Simulation summary

Task: estimate the MACE-MPA-0 (machine-learned potential) result for HfTi3N4 (I4/mmm).
Answer: average volume per atom 10.2 Å³ per atom

Task: estimate the rMS-RPBEl result for Sc2InAlC (P4/mmm).
Answer: average volume per atom 17.4 Å³ per atom

Task: estimate the vdW-DF-C09 result for Zr3WN4 (Pmm2).
Answer: enthalpy of formation -1.79 eV per atom

Q: What does DFT-PBEsol give for Sr2RhAl (R3m)?
A: The lowest zone-centre optic mode frequency (negative when imaginary) is 70.55 cm-1, the basal-plane resistivity due to electron-phonon scattering at 300 K is 22.55 μΩ·cm, the phonon-limited electrical resistivity ρ_c at 300 K is 31.73 μΩ·cm, the e-ph coupling constant is 0.288 and the electron MFP at 300 K is 8.332 nm.

Q: What does DFT (LDA) give for BaSrMg4In2Ga2 (Amm2)?
A: The average volume per atom is 25.2 Å³ per atom.

Q: What does r2SCAN+SOC give for La5YAu4Zn2 (I4mm)?
A: The mean density of states in a window of roughly ±0.4 eV centred on E_F is 0.787 states/eV per atom.

Task: estimate the hybrid DFT (HSE06) result for ScPtPdZn (I-4m2).
Answer: enthalpy of formation -1.06 eV per atom

Task: estimate the hybrid DFT (HSE06) result for ordered MgS0.25Se0.75 (R3m).
Answer: calculated lowest direct bandgap 3.655 eV

Task: estimate the hybrid DFT (HSE06) result for M'-YTaO4.
Answer: calculated lowest direct bandgap 6.168 eV
As measured, YTaO4 (C2/c) has a band gap of 5.0 eV (transmittance).

Q: What does DFT-PBEsol give for MgIn2GeN4 (I-42m) (remark: doubtful: two programs disagree under PBEsol)?
A: The enthalpy of formation is -0.30 eV per atom.

Q: What does DFT (r2SCAN) give for Al5P2As2Sb (R3m)?
A: The average volume per atom is 23.1 Å³ per atom.

Q: What does DFT-PBEsol give for In3GaTeS3 (Pm) (+0.5% biaxial strain in the (001) plane) (remark: without LO-TO splitting)?
A: The highest Γ-point phonon frequency is 324 cm-1.

Task: estimate the DFT-PBEsol result for In7P5Sb2 (R3m).
Answer: lowest zone-centre optic mode frequency (negative when imaginary) 22.28 cm-1, mean phonon thermal conductivity κ_ph at a temperature of 300 K 9.995 W m⁻¹ K⁻¹, lattice thermal conductivity κ_⊥ (normal to c) at 300 K 11.29 W m⁻¹ K⁻¹, lattice thermal conductivity in the c direction at 300 K 7.398 W m⁻¹ K⁻¹ and κ_l,avg (300 K, no isotope scattering) 10.03 W m⁻¹ K⁻¹

Task: estimate the DFT-PBEsol result for Sc3In3GaN7 (R3m).
Answer: Debye temperature from elastic constants 606.5 K

Q: What does hybrid DFT (HSE06) give for Tl2At3 (I41/amd)?
A: The average volume per atom is 42.8 Å³ per atom.

Q: What does DFT (r2SCAN) give for LuZrTi2P2 (I4mm) (+1.5% biaxial strain in the (001) plane, other dimensions held)?
A: The average nearest-neighbor distance is 2.693 Å, the min. Ti–1NN distance is 2.636 Å and the maximum first-shell Ti–neighbour separation r_max is 2.688 Å.

Task: estimate the PET-OMAD-S (machine-learned potential) result for PbCdSnSe3 (P3m1) (on the lattice of PbCdSnS3) (remark: without LO-TO splitting).
Answer: highest Γ-point phonon frequency 195 cm-1

Q: What does DFT (LDA) give for LaIrGa5 (P4/mmm) (on the lattice of LaCoGa5)?
A: The mean density of states in a window of roughly ±0.2 eV centred on E_F is 0.288 states/eV per atom.

Task: estimate the hybrid DFT (HSE06) result for RuNiCuAl3 (Amm2).
Answer: calculated energy band gap 0.00 eV

Task: estimate the SevenNet-l3i5 (machine-learned potential) result for CaCu (Cmcm).
Answer: lowest zone-centre optic mode frequency (negative when imaginary) 100.9 cm-1

Task: estimate the DFT-PBEsol result for CuIn4AlTe8 (P-42m) (remark: without LO-TO splitting).
Answer: highest Γ-point phonon frequency 309 cm-1

Q: What does DFT-PBEsol give for PbTe (P6_3/mmc) (-1.6% uniaxial strain along [11-20])?
A: The ΔE vs. the undeformed cell is 0.830 meV per atom and the axial stress under uniaxial loading (tensile positive) is -0.512 GPa.

Task: estimate the DFT (r2SCAN) result for scheelite-type ScVO4 (I41/a) (-0.75% biaxial strain in the (001) plane).
Answer: ΔE vs. the undeformed cell 1.318 meV per atom and average in-plane stress (σ_xx + σ_yy)/2 (tensile > 0) -2.740 GPa

Q: What does DFT (r2SCAN) give for Ca2SnGeP4 (I-4) (remark: without LO-TO splitting)?
A: The highest Γ-point phonon frequency is 381 cm-1.